First-principles data

awaruite (Ni3Fe) by PBE -> C44 132.9 GPa, largest atomic spin magnetic moment 2.899 Bohr magnetons, polycrystalline Poisson's ratio ν (Hill average) 0.288, polycrystalline P-wave velocity 6.113 km/s, v_t (polycrystal) 3.336 km/s, θ_D^el 496.5 K; vs experiment: C44 124 GPa (298 K), ordered moment 3 μB (for Fe, ordered alloy, approximate value, neutron scattering); Ni3Fe (phase not stated): Debye temperature 400 K (calorimetric, approximate value, specific heat)
wurtzite mercury(II) sulfide in P63mc, on the lattice of CdS by PET-OMAD-S (machine-learned potential) -> C44 9.90 GPa, polycrystalline Poisson's ratio ν (Hill average) 0.415, polycrystalline P-wave velocity 3.215 km/s, v_t (polycrystal) 1.226 km/s, θ_D^el 142.1 K; vs experiment: unstrained HgS (cinnabar, P3121): longitudinal speed of sound 2.4 km/s, transverse speed of sound 1.27 km/s; unstrained HgS (phase not stated): Debye temperature 152 K (calorimetric, extrapolated to 0 K)
SnSi9 in R3m by PET-MAD-S 1.6 (machine-learned potential) -> C44 43.13 GPa, polycrystalline Poisson's ratio ν (Hill average) 0.248, Vickers hardness H_V from an empirical formula 7.322 GPa, polycrystalline P-wave velocity 7.094 km/s, v_t (polycrystal) 4.106 km/s, θ_D^el 488.4 K
elemental iron in Fm-3m by PBE (remark: doubtful) -> C44 242.3 GPa, polycrystalline Poisson's ratio ν (Hill average) 0.249, polycrystalline P-wave velocity 7.549 km/s, v_t (polycrystal) 4.363 km/s, θ_D^el 664.4 K; vs experiment: Fe (Im-3m): Poisson's ratio 0.293 (293 K, soft), longitudinal speed of sound 5.95 km/s (polycrystal, 295 K), transverse speed of sound 3230 m/s (from measured elastic properties), Debye temperature 453 K (calorimetric, heat capacity Debye fit)
simple cubic germanium by vdW-DF-cx -> C44 10.63 GPa, polycrystalline Poisson's ratio ν (Hill average) 0.345, polycrystalline P-wave velocity 4.025 km/s, v_t (polycrystal) 1.956 km/s, θ_D^el 240.1 K; vs experiment: Ge (Fd-3m): Poisson's ratio 0.27 (298 K), longitudinal speed of sound 5.41 km/s; Ge (cubic, Fd-3m): transverse speed of sound 3.207 km/s (0 K); Ge (diamond structure, Fd-3m): Debye temperature 370 K (approximate value)
Mg4CdTe5 in R3m by MACE-MPA-0 (machine-learned potential) -> C44 10.04 GPa, polycrystalline Poisson's ratio ν (Hill average) 0.347, polycrystalline P-wave velocity 3.503 km/s, v_t (polycrystal) 1.697 km/s, θ_D^el 174.0 K
Mn2PdAu in Fm-3m by LDA (remark: not the ground state) -> C44 89.80 GPa
Ru in Fm-3m by r2SCAN -> C44 270.8 GPa, polycrystalline Poisson's ratio ν (Hill average) 0.244, polycrystalline P-wave velocity 6.996 km/s, v_t (polycrystal) 4.069 km/s, θ_D^el 563.7 K; vs experiment: Ru (P63/mmc): longitudinal speed of sound 6.75 km/s (single crystal); Ru (hcp, P63/mmc): Poisson's ratio 0.25, transverse speed of sound 3740 m/s; Ru (hexagonal, P63/mmc): Debye temperature 600 K
CoAgAl2 in P4/mmm by PET-OMat-S (machine-learned potential) -> C44 61.65 GPa, polycrystalline Poisson's ratio ν (Hill average) 0.308, polycrystalline P-wave velocity 5.296 km/s, v_t (polycrystal) 2.788 km/s, θ_D^el 384.4 K
Ge3Sn3N8 in R-3m by SevenNet-l3i5 (machine-learned potential) -> C44 96.39 GPa, polycrystalline Poisson's ratio ν (Hill average) 0.261, Vickers hardness H_V from an empirical formula 15.52 GPa, polycrystalline P-wave velocity 6.842 km/s, v_t (polycrystal) 3.892 km/s, θ_D^el 562.7 K
Ga3P2As in I-4m2 by GFN1-xTB (tight binding) -> C44 44.42 GPa, polycrystalline Poisson's ratio ν (Hill average) 0.271, Vickers hardness H_V from an empirical formula 5.332 GPa, polycrystalline P-wave velocity 5.189 km/s, v_t (polycrystal) 2.909 km/s, θ_D^el 339.2 K
indium(II) telluride in P63/mmc, on the lattice of InSe by PBE+D3(BJ) (remark: doubtful) -> C44 15.87 GPa, polycrystalline Poisson's ratio ν (Hill average) 0.351
ScGaAlN3 in P3m1 by PET-OMat-S (machine-learned potential) -> C44 46.89 GPa
wurtzite AlN in P63mc by PET-MAD-S 1.6 (machine-learned potential) -> C44 117.7 GPa, polycrystalline Poisson's ratio ν (Hill average) 0.231, Vickers hardness H_V from an empirical formula 19.10 GPa, polycrystalline P-wave velocity 10.51 km/s, v_t (polycrystal) 6.220 km/s, θ_D^el 939.5 K; vs experiment: C44 118 GPa, Poisson's ratio 0.238 (ceramic, hot pressed, 2 um grains, 1% voids), Vickers hardness 1225 kgf/mm² (hexagonal), longitudinal speed of sound 10127 m/s (wurtzite), transverse speed of sound 6360 m/s, Debye temperature 950 K (wurtzite, 0 K, calorimetric)
IrCo3GeSi3 in R3 by PBE (remark: doubtful) -> C44 87.55 GPa, polycrystalline Poisson's ratio ν (Hill average) 0.315, polycrystalline P-wave velocity 5.990 km/s, v_t (polycrystal) 3.112 km/s, θ_D^el 453.1 K
face-centered cubic platinum by PBE -> C44 64.06 GPa, polycrystalline Poisson's ratio ν (Hill average) 0.398, polycrystalline P-wave velocity 3.949 km/s, v_t (polycrystal) 1.628 km/s, θ_D^el 219.4 K; vs experiment: C44 76.5 GPa (fcc), Poisson's ratio 0.39 (298 K, annealed), longitudinal speed of sound 3.96 km/s (polycrystal, 293 K), transverse speed of sound 1730 m/s (293 K), Debye temperature 230 K (fcc)